r²SCAN predicts that Ag2SrTe2 (P-3m1, no. 164) has a ρ of 6.294 g cm⁻³, an average nearest-neighbor distance of 2.973 Å, an a of 4.696 Å, a unit cell dimension c of 7.715 Å and an avg. NN distance at the Sr site (6 neighbors) of 3.322 Å.
r²SCAN gives CuRhZrSc (F-43m, no. 216) (at p = 12 GPa) a wavenumber of the lowest-lying optical phonon at the Brillouin zone centre (negative if imaginary) of 110.0 cm^-1.
HSE gives MgSO4 (Pmn21, no. 31) (remark: doubtful: it includes the strain energy of another functional's geometry) a structural energy difference relative to the Cmcm form of 32.88 meV per atom.
HSE gives In3Ni2 (P-3m1, no. 164) a volume of 17.6 Å3/atom. Measurements on it find a volume of 17.65 Å³/atom (diffraction).
PET-OMat-S (machine-learned potential) gives Ga2InPAs2 (Cm, no. 8) a G_VRH of 34.39 GPa, an E_VRH of 86.43 GPa, a Poisson's ratio (Voigt–Reuss–Hill average) of 0.257, an empirical-model Hv of 5.192 GPa, a polycrystalline P-wave velocity of 4.630 km s⁻¹ and a transverse wave speed cT in a polycrystalline solid of 2.649 km s⁻¹.
r2SCAN+SOC predicts that BeHgC4N4S4 (I-4, no. 82) has a me* of 2.73 m0.
SCAN predicts that ordered Mg0.5Zn0.5O (P3m1, no. 156) ((0001)-plane biaxial strain: +1%) has a volume of 11.8 Å3/atom.
HSE gives SnCu2Ni2 (I4mm, no. 107) a wavenumber of the lowest-lying optical phonon at the Brillouin zone centre (negative if imaginary) of 107.1 cm^-1.
HSE gives Pb3Sn3Si2 (P3m1, no. 156) ((0001) in-plane biaxial strain of +1%, no out-of-plane cell relaxation) a density of states N(E) averaged over approximately EF ± 0.2 eV of 0.139 states/eV per atom, a strain-induced change in total energy of 2.121 meV per atom and a mean in-plane stress σ∥ (positive = tensile) of 1.006 GPa.
mBJ predicts that AgLiHgSiS4 (I-4) has a calculated bandgap energy of 1.98 eV.
HSE gives YTaO4 (Pnc2) (on the lattice of ScTaO4) a calculated minimum direct band gap of 5.237 eV. In the lab, unstrained YTaO4 (C2/c) shows an optical gap of 5.0 eV (single crystal, absorption edge from Tauc plots of polarized transmittance).
PET-OMat-S (machine-learned potential) predicts that ScRb2Cl5 (P4/mmm, no. 123) has a wavenumber of the lowest-lying optical phonon at the Brillouin zone centre (negative if imaginary) of 27.63 cm^-1.